Computed values

PBEsol gives Al₃GaO₆ in R3 a calculated smallest direct gap of 5.224 eV. In the lab, Al3GaO6 (alloy, R-3c) shows a band gap of 7.88 eV (film, XPS energy-loss onset).
PBEsol predicts that GeOs in P2₁3 (-0.8% (111) biaxial strain) has a calculated smallest direct gap of 0.412 eV.
optB88-vdW gives an atomically thin sheet of BiGeSbSe₄ (remark: doubtful: the gap is so narrow that the bands may be crossed or inverted) a calculated smallest direct gap of 0.381 eV.
PBE gives an atomically thin sheet of BiS₃Sb a calculated smallest direct gap of 1.240 eV.
HSE06 predicts that HfNaO₆ScTi in F4̄3m has a calculated smallest direct gap of 2.448 eV.
HSE06 predicts that ZrSe2 in P-3m1 (-1.5% uniaxial strain along [11-20]) (remark: doubtful: the step to a band edge, which was taken from another method's bands, may not hold here) has a calculated smallest direct gap of 1.614 eV. Experimentally, unstrained ZrSe2 (P-3m1) has a smallest direct gap of 1.61 eV.
PBEsol gives AlAs₃Ga₂ in P3m1 (in the unit cell of Ga₂AlP₃) a calculated smallest direct gap of 1.602 eV.
PBE+D3(BJ) predicts that wurtzite aluminum nitride (+0.5% [11̄00] uniaxial strain) has a calculated smallest direct gap of 4.157 eV. Experimentally, unstrained AlN (hexagonal, P63mc) has a band gap of 6.28 eV (0 K).
rev-vdW-DF2 predicts that Ge₂SSe in Pmn2₁ (-1.5% biaxial (010) strain at constant perpendicular cell length) has a calculated smallest direct gap of 0.883 eV. As measured, unstrained Ge2SSe (alloy, Pnma) has a smallest direct gap of 1.38 eV (polarised absorption and photoreflectance).
GW (G₀W₀@PBE) predicts that Ge₅Si in P3m1 (remark: doubtful: the step to a band edge, which was taken from another method's bands, may not hold here) has a calculated smallest direct gap of 0.981 eV.
PBE predicts that Ba₂AlTaO₆ (barium aluminum tantalate) in P4/mmm (in the unit cell of Sr₂AlTaO₆) has a calculated smallest direct gap of 1.253 eV.
B3LYP predicts that AsBiF₁₂Li₂ in P1̄ has a calculated smallest direct gap of 5.035 eV.
B3LYP predicts that rutile titania (+0.75% (001) biaxial strain) has a calculated smallest direct gap of 3.642 eV. Measurements on unstrained TiO2 (rutile, P42/mnm) find a smallest direct gap of 3.2 eV.
LDA predicts that ZnSnO₃ (zinc metastannate) in R3c has a calculated smallest direct gap of 1.212 eV. In experiments on it, the band gap is 3.4 eV.
GW (G₀W₀@PBE) gives A-type Y2O3 in P-3m1 a calculated smallest direct gap of 5.714 eV. In experiments on Y2O3 (Ia-3), the band gap is 5.6 eV (approximate).
HSE06@PBE predicts that HfZrCl8 in P2 (+2% biaxial strain in the (100) plane, other dimensions held) has a calculated smallest direct gap of 5.279 eV.
PBE gives Cd₈SSe₇ in Pm ([100]–[010] shear strain: +3%) a calculated smallest direct gap of 0.722 eV.
HSE06@PBE gives HfZrO4 in R-3m a calculated smallest direct gap of 5.627 eV.
RPBE predicts that Mg₃O₄Zn in Pm3̄m ([001]–[110] shear strain: +3.6%) has a calculated smallest direct gap of 2.909 eV.
PBE gives Ba₂ClN in R3̄m (in the unit cell of Pb₂NCl) a calculated smallest direct gap of 0.586 eV.
BLYP predicts that Ba₂O₆PbTi in P4/mmm (pressure: 8 GPa) has a calculated smallest direct gap of 0.701 eV.
PBEsol gives O₆Sr₂TiZr in I4/m a calculated smallest direct gap of 2.696 eV.
r2SCAN predicts that Ba₃Br₄O₂Sr in Cm (in the unit cell of Ba₃SrO₂I₄) has a calculated smallest direct gap of 3.665 eV.
PBEsol gives ScAlO₃ (scandium aluminate) in R32 (-0.75% (112̄0) biaxial strain) a calculated smallest direct gap of 4.506 eV.